{"formula": "Zn2ZrTiO6", "sg": "C2/m", "case": "+2% biaxial strain in the (001) plane", "xc": "r²SCAN", "remark": "doubtful", "hole mass (harmonic mean over directions) [m_e]": 0.846}
{"formula": "Cs2Li3CoO4", "sg": "Ibam", "xc": "PBE+U", "formation energy [eV/atom]": -1.78}
{"formula": "indium orthovanadate", "sg": "I4_1/a", "case": "+0.75% uniaxial strain along [110]", "xc": "MACE-MPA-0 (machine-learned potential)", "energy relative to the unstrained cell [meV/atom]": 0.100, "uniaxial stress, positive in tension [GPa]": 0.405}
{"formula": "Eu2Ag5Al5", "sg": "Pmmm", "xc": "PBE+U", "net magnetic moment [μB/atom]": 0.00}
{"formula": "Cs2TaNbS6", "sg": "Fm-3m", "xc": "GGA-PBE", "lowest optical phonon at the zone centre (negative if imaginary) [cm⁻¹]": -147.7}
{"formula": "BiAlO3", "sg": "R-3c", "case": "at 2 GPa", "xc": "GGA-PBEsol", "calculated smallest direct gap [eV]": 2.657}
{"formula": "MoReSe4", "case": "sheet", "xc": "GGA-PBE", "density of states within about 0.2 eV of the Fermi level [states/eV per atom]": 0.465}
{"formula": "InAuS3", "sg": "Cc", "case": "-1.5% biaxial strain in the (001) plane", "xc": "GGA-PBEsol", "longest distance from S to its first shell of neighbours [Å]": 2.620, "strain normal to the (001) plane [%]": 0.587}
{"formula": "GeSiO4", "sg": "Cc", "case": "+1% biaxial strain in the (100) plane", "xc": "revTPSS", "calculated smallest direct gap [eV]": 4.474}
{"formula": "AsSb3", "sg": "Cm", "case": "+1% biaxial strain in the (100) plane, other dimensions held", "xc": "LDA", "remark": "doubtful: a control may not isolate what it is meant to, or may not be quite as described", "density of states within about 0.2 eV of the Fermi level [states/eV per atom]": 0.185, "mean Fermi velocity [10⁵ m/s]": 4.952, "energy relative to the unstrained cell [meV/atom]": 3.045, "mean in-plane stress, positive in tension [GPa]": 0.990}
{"formula": "PdGe2", "sg": "Cmce", "xc": "MACE-MPA-0 (machine-learned potential)", "volume [Å³/atom]": 17.8}
{"formula": "breithauptite (nickel monoantimonide)", "sg": "P6_3/mmc", "case": "started as P63/mmc", "experiment": "volume = 17.22 Å³/atom (diffraction)", "xc": "TPSS", "volume [Å³/atom]": 17.1}
{"formula": "MgZn3O4", "sg": "Amm2", "case": "-2.4% uniaxial strain along [010], other dimensions held", "xc": "GGA-PBEsol", "energy relative to the unstrained cell [meV/atom]": 4.861, "uniaxial stress, positive in tension [GPa]": -5.196}
{"formula": "B2NP", "sg": "R3m", "xc": "LDA", "remark": "without LO-TO splitting", "highest zone-center phonon frequency [cm-1]": 1011}
{"formula": "NbSSe", "case": "two-dimensional structure", "xc": "GGA-PBE", "lowest optical phonon at the zone centre (negative if imaginary) [cm⁻¹]": 151.4}
{"formula": "AlB2P3", "sg": "P-3m1", "xc": "PBE+D3", "density of states within about 0.4 eV of the Fermi level [states/eV per atom]": 0.238}